{"compound": "CuAgHgSiTe4", "space_group": "I-4, no. 82", "method": "hybrid DFT (HSE06)", "average volume per atom [Å³/atom]": 29.9}
{"compound": "Zr-Rh-Au compound Zr2RhAu", "space_group": "P4/mmm, no. 123", "method": "PBEsol+SOC", "calculated energy gap [eV]": 0.00}
{"compound": "ScZr2Al", "space_group": "I-4m2", "method": "optPBE-vdW", "in-plane ρλ product [10⁻¹⁶ Ω m²]": 24.36, "c-axis resistivity scaling figure of merit (ρ_0λ) [10⁻¹⁶ Ω m²]": 21.14}
{"compound": "Ba-Sr-Zn compound Ba2SrZn", "space_group": "P4/mmm, no. 123", "method": "DFT (PBEsol)", "remark": "without LO-TO splitting", "highest phonon wavenumber at q = 0 (without LO–TO splitting) [cm-1]": 104}
{"compound": "Mg-Sc-Zn-Pt compound MgScZnPt", "space_group": "P4mm, no. 99", "method": "hybrid DFT (HSE06)", "density of states within about 0.2 eV of the Fermi energy [states/eV per atom]": 0.436}
{"compound": "Sr2Ti2SnO8 (strontium titanium tin oxide)", "space_group": "C2/m, no. 12", "method": "DFT (PBEsol)", "average volume per atom [Å³/atom]": 13.8}
{"compound": "Y3Sc2Ga2N7", "space_group": "I4/mmm", "method": "v2-sregTM", "calculated min. direct gap [eV]": 0.363}
{"compound": "PNO", "space_group": "Cc, no. 9", "system": "biaxially strained by +3% in the (001) plane", "method": "hybrid DFT (HSE06)", "longest N–X distance (X = first-shell neighbor) [Å]": 1.551, "strain along the (001) plane normal [%]": -1.587}
{"compound": "hexagonal InGaO3", "space_group": "P63/mmc", "system": "+0.75% shear strain between [0001] and [11-20]", "method": "HSE06+BSE", "index of refraction at 589 nm (excitons included)": 2.112}
{"compound": "Zn3CdS4", "space_group": "P-43m", "method": "PET-OMAD-S (machine-learned potential)", "average volume per atom [Å³/atom]": 20.5}
{"compound": "β-cristobalite SiO2", "space_group": "I-42d, no. 122", "system": "biaxially strained by +3% in the (100) plane", "method": "OFR2", "total energy per atom referenced to zero strain [meV/atom]": 7.668, "average in-plane stress (tensile positive) [GPa]": 3.017}
{"compound": "K2AuAgS2 (potassium gold silver sulfide)", "space_group": "C2/m, no. 12", "method": "EV93", "remark": "doubtful", "hole eff. mass (directional harmonic avg.) [mₑ]": 0.498}
{"compound": "Si3C", "space_group": "P-4m2, no. 115", "method": "DFT (r2SCAN)", "average volume per atom [Å³/atom]": 14.7}
{"compound": "ordered Sc0.25In0.5Al0.25N", "space_group": "Cmmm, no. 65", "system": "under 3 GPa", "method": "DFT (r2SCAN)", "calculated energy gap [eV]": 1.64}
{"compound": "AlGaAsSb", "space_group": "R3m", "method": "hybrid DFT (HSE06)", "calculated min. direct gap [eV]": 0.174}
{"compound": "TiMoS3Te", "space_group": "P3m1", "system": "at 4 GPa", "method": "DFT-LDA", "density of states within about 0.2 eV of the Fermi energy [states/eV per atom]": 0.772, "highest spin magnetic moment among all atomic sites [μB]": 0.000}
{"compound": "La-Al-Cd compound La2AlCd", "space_group": "P4/mmm, no. 123", "method": "HISS", "average volume per atom [Å³/atom]": 29.2}
{"compound": "TiMoGe2Si2", "space_group": "Amm2, no. 38", "system": "-2% uniaxial strain parallel to [001]", "method": "DFT (r2SCAN)", "calculated energy gap [eV]": 0.00}
{"compound": "ordered Zr0.5Ti0.5Te2", "space_group": "P2/m, no. 10", "system": "[001] axis strained by -3%, remaining dimensions unchanged", "method": "HSE06+D3(BJ)", "calculated energy gap [eV]": 0.00}
{"compound": "NiAs-type CrTe", "method": "DFT (PBEsol)", "average volume per atom [Å³/atom]": 20.9, "measured": "volume = 21.31 Å³/atom (diffraction)"}
{"compound": "ScMg3AlO6", "space_group": "R3m", "method": "DFT (r2SCAN)", "min. optical phonon freq. at Γ (imag. as negative) [cm-1]": 83.25, "orientationally averaged electronic relative permittivity ε_r,∞": 3.164, "long-wavelength refractive index n_∞ averaged over polarisation directions": 1.779, "birefringence (n_e − n_o)": -0.083}
{"compound": "ordered LiAl0.5Ga0.5I4", "space_group": "C2, no. 5", "system": "+1.5% uniaxial strain parallel to [001]", "method": "DFT (r2SCAN)", "longest Li–X distance (X = first-shell neighbor) [Å]": 2.797, "mean transverse normal strain [%]": -0.347}
{"compound": "GaAl2P2Sb", "space_group": "I-4m2", "system": "+1% biaxial strain in the (001) plane", "method": "DFT (r2SCAN)", "remark": "without LO-TO splitting", "highest phonon wavenumber at q = 0 (without LO–TO splitting) [cm-1]": 415}
{"compound": "Ba2ReH7 (barium rhenium hydride)", "space_group": "Cm, no. 8", "system": "biaxially strained by -0.8% in the (001) plane", "method": "hybrid DFT (HSE06)", "calculated min. direct gap [eV]": 2.680}
{"compound": "CuAl2Se3Cl", "space_group": "Cm, no. 8", "method": "DFT (PBEsol)", "bulk modulus K [GPa]": 34}
{"compound": "NaPSe2", "space_group": "R-3m, no. 166", "method": "DFT (r2SCAN)", "average volume per atom [Å³/atom]": 21.5}
{"compound": "VMoP2", "space_group": "Pmc21", "system": "2 + 2 superlattice", "method": "DFT (r2SCAN)", "density of states within about 0.4 eV of the Fermi energy [states/eV per atom]": 0.496}
{"compound": "SnGeSi4", "space_group": "P3m1, no. 156", "method": "LAK", "average volume per atom [Å³/atom]": 23.5}
{"compound": "ScCuSSe", "space_group": "C2/m, no. 12", "method": "DFT (r2SCAN)", "average volume per atom [Å³/atom]": 19.6}
{"compound": "HgTe (mercury telluride)", "space_group": "F-43m, no. 216", "system": "biaxially strained by +1.2% in the (001) plane", "method": "PET-MAD-S 1.6+D3(BJ) (machine-learned potential)", "average volume per atom [Å³/atom]": 35.0, "measured": "unstrained HgTe (F-43m): volume = 33.50 Å³/atom (diffraction)"}
{"compound": "ZnTeO4", "space_group": "P2/c, no. 13", "system": "biaxially strained by +1.2% in the (010) plane", "method": "hybrid DFT (HSE06)", "min. optical phonon freq. at Γ (imag. as negative) [cm-1]": 102.9}
{"compound": "Ni-Au-In compound Ni2AuIn", "space_group": "P4/mmm, no. 123", "method": "PBEsol+DMFT", "calculated energy gap [eV]": 0.00}